hexagonal Sr2Ag2PAs in P-6m2, at 3 gigapascals | r²SCAN+D4 | volume: 22.7 Å³/atom
orthorhombic MoAu3 in Pmmn | hybrid DFT (HSE06) | net moment: 0.78 μB/atom
tetragonal Rb2MnI5Br in I4mm | SevenNet-l3i5 (machine-learned potential) | volume: 39.6 Å³/atom
tetragonal FePd3 in I4/mmm | PBEsol+SOC | density of states within about 0.2 eV of the Fermi level: 0.755 states/eV per atom | largest spin moment on one atom: 3.226 μB | largest orbital moment on one atom, in size: 0.078 μB; vs experimental value: FePd3 (ordered AuCu3 type, Pm-3m): ordered moment = 2.73 μB (for Fe)
trigonal AuGeAs in P3m1 | SOGGA | energy of formation: 0.05 eV/atom
tetragonal MgSc4Zr in P4/mmm | SCAN+rVV10 | density of states within about 0.4 eV of the Fermi level: 1.382 states/eV per atom
LaPt2Si2 in I4/mmm | HISS | calculated band gap: 0.00 eV; vs experimental value: LaPt2Si2 (CaBe2Ge2 type, P4/nmm): band gap = 0 eV (a metal, no gap)
ThSiSe in I4/mmm, +1.5% shear strain between [110] and [001] | DFT (r2SCAN) | lowest optical phonon at the zone centre (negative if imaginary): -199.2 cm⁻¹